First-principles data

revPBE+D3 predicts that orthorhombic MoI₂ (Cmce, #64) has a computed band gap of 1.62 eV.

HSE06, corrected for spin-orbit coupling gives orthorhombic Pd(IO₃)₂ (Pbca, #61) a computed band gap of 3.07 eV.

r2SCAN meta-GGA predicts that monoclinic Cs₂CO₃ (P2₁/c, #14) has a computed band gap of 3.88 eV.

HISS gives Ce6Si4S17 (P-1) (on the r2SCAN structure) a computed band gap of 4.05 eV. As measured, Ce6Si4S17 (P-1) has a band gap of 2.56 eV (triclinic).

G0W0@PBE gives orthorhombic CsYHgSe₃ (Cmcm, #63) (geometry optimized at the r²SCAN+rVV10 level) a computed band gap of 2.58 eV. Experimentally, it has a band gap of 2.54 eV (single crystal, (001) face, single-crystal optical absorption).

LAK gives orthorhombic Sb₂S₃ a computed band gap of 1.76 eV. Measurements on Sb2S3 (Pnma) find a band gap of 1.78 eV (298 K, direct).

r²SCANh gives thiospinel FeCr₂S₄ a computed band gap of 1.38 eV.

revTPSS gives cubic HgTe (F4̄3m, #216) a computed band gap of 0.00 eV. In experiments on HgTe (F-43m), the band gap is 0.0 eV (300 K).

DD-r²SCANH with spin-orbit coupling predicts that monoclinic Pb₅S₂I₆ (C2/m, #12) (geometry optimized at the r²SCAN+rVV10 level) has a computed band gap of 2.26 eV. As measured, it has a band gap of 1.73 eV (diffuse reflectance).

HSE06 with spin-orbit coupling predicts that rhombohedral CsGeBr3 (R3m) (on the r2SCAN+rVV10 structure) has a computed band gap of 1.47 eV.

G0W0@PBE predicts that monoclinic Li₂MoO₃(TeO₃) (P2₁/c, #14) (r²SCAN-relaxed geometry) has a computed band gap of 5.10 eV.

CAM-B3LYP gives rutile TiO2 (P42/mnm) (on the r2SCAN structure) a computed band gap of 6.50 eV. In the lab, it shows a band gap of 3.0 eV (rutile).

rVV10 predicts that rhombohedral Sb (R3̄m, #166) has a computed band gap of 0.00 eV. Experiment gives Sb (amorphous) a band gap of 0.1 eV.

r²SCANh predicts that orthorhombic RbPSe₆ (Pca2₁, #29) (geometry optimized at the r²SCAN+rVV10 level) has a computed band gap of 2.67 eV.

PBE0 gives skutterudite CoAs₃ (Im3̄, #204) a computed band gap of 1.08 eV. As measured, it has a band gap of 0.18 eV (skutterudite, polycrystal, hot-pressed, thermal gap from resistivity).

HSE06 hybrid DFT gives orthorhombic BaV₂O₅(SeO₃) (Pnma, #62) a computed band gap of 3.30 eV. Measurements on it find a band gap of 2.13 eV (powder, UV-vis diffuse reflectance).

DD-r²SCANH with spin-orbit coupling gives orthorhombic Ba₅In₄Te₄S₇ (Imm2, #44) (geometry optimized at the r²SCAN+rVV10 level) a computed band gap of 2.46 eV. Measurements on Ba5In4Te4S7 (Imm2) find a band gap of 2.13 eV (optical absorption edge).

PBE0 gives orthorhombic TlHgCl₃ (Pnma, #62) a computed band gap of 4.80 eV. When it is measured, the band gap is 2.74 eV (single crystal, 292 K, optical absorption edge).

r²SCAN+D3 gives orthorhombic YFeO₃ a computed band gap of 1.65 eV. In experiments on it, the band gap is 2.58 eV.

vdW-DF2 predicts that CdI2-type ZrSe₂ has a computed band gap of 0.57 eV. As measured, ZrSe2 (P-3m1) has a band gap of 1.2 eV.

r²SCAN0 predicts that cubic SiI₄ (Pa3̄, #205) has a computed band gap of 4.92 eV.

PBEsol with ACBN0's U's gives spinel ZnCr₂Se₄ (r²SCAN-relaxed geometry) a computed band gap of 0.43 eV. When it is measured, the optical gap is 1.28 eV (spinel, optical measurement).

an optimally tuned hybrid with spin-orbit coupling predicts that β-RuP₄ (r²SCAN-relaxed geometry) has a computed band gap of 1.64 eV. As measured, RuP4 (P-1) has a band gap of 0.64 eV (h, triclinic, powder, 400 to 550 K, thermal gap, twice the resistivity activation energy, resistivity vs temperature).

vdW-DF-cx gives spinel HgCr₂Se₄ a computed band gap of 0.00 eV. Experimentally, HgCr2Se4 (Fd-3m) has an optical gap of 0.44 eV (spinel, 78 K, optical measurements).